Simulation summary

AlAg (space group P4mm) | EAM (force field) | cell volume per atom: 16.7 Å^3/atom; vs measured: AlAg (R-3m): volume = 17.18 Å³/atom (diffraction)